Computed values

## Ag2MnGeTe4 (I-42m)
PBEsol results
remark: not the ground state
volume per atom: 24.5 Å³/atom

## NaYO2 (I41/amd)
MACE-MPA-0 (machine-learned potential) results
remark: without LO-TO splitting
maximum zone-center phonon frequency (no LO-TO splitting): 394 cm⁻¹

## NbTi3Si4 (Pmmm), -0.75% biaxial strain in the (100) plane
LDA results
volume per atom: 14.1 Å³/atom

## KAuH2O2 (Pm)
PBEsol results
⟨d_NN⟩ (Au site, 9-fold coordination): 2.487 Å

## Fe₂InSb (P-6m2)
PBEsol results
density of states N(E) averaged over approximately E_F ± 0.4 eV: 0.814 states/eV per atom
DOS spin polarization near E_F: -29.82 %
highest spin moment of any atom: 2.172 μ_B

## ordered MnS₀.₅Te₀.₅ (P3m1)
HSEsol results
remark: not the ground state
highest spin moment of any atom: 4.540 μ_B

## hcp lanthanum metal, -1.2% uniaxial strain along [11-20]
r2SCAN+D3(BJ) results
volume per atom: 36.4 Å³/atom
experimental value: unstrained La (Fm-3m): volume 37.30 Å³/atom (diffraction)

## ordered CdSe₀.₅Te₀.₅ (R3m), +3% biaxial strain in the (0001) plane, other dimensions held
PET-OMat-S (machine-learned potential) results
strain energy: 15.55 meV atom⁻¹
⟨σ_∥⟩ (tension positive): 2.352 GPa

## cubic Laves phase CaPd₂, on the lattice of EuPd2
PBE results
density of states N(E) averaged over approximately E_F ± 0.2 eV: 0.560 states/eV per atom

## Ba₂ZrVO₆ (I4/mmm)
r2SCAN results
highest spin moment of any atom: 0.970 μ_B

## Sc₂GeSiO₇ (Cm), +0.8% biaxial strain in the (010) plane
PET-OMAD-S (machine-learned potential) results
strain energy: 1.035 meV atom⁻¹
⟨σ_∥⟩ (tension positive): 1.716 GPa

## Cs₂PtI₆ (cesium hexaiodoplatinate(IV)) (Fm-3m)
CHGNet 0.3.0 (machine-learned potential) results
volume per atom: 44.9 Å³/atom
experimental value: volume 40.73 Å³/atom (diffraction)

## Sn₂Sb₂Te₅ (P1)
PET-MAD-S 1.6 (machine-learned potential) results
volume per atom: 34.1 Å³/atom

## Li2ZnTiH8 (P-1), -3% uniaxial strain along [001]
PBE results
hole effective mass (harmonic mean over directions): 1.224 m_e

## SnGe3 (P3m1)
SCAN results
remark: doubtful: it includes the strain energy of another functional's geometry
formation energy per atom: 0.09 eV/atom

## SnGe2Si (Cm), -1.5% uniaxial strain along [100]
GFN1-xTB (tight binding) results
volume per atom: 25.3 Å³/atom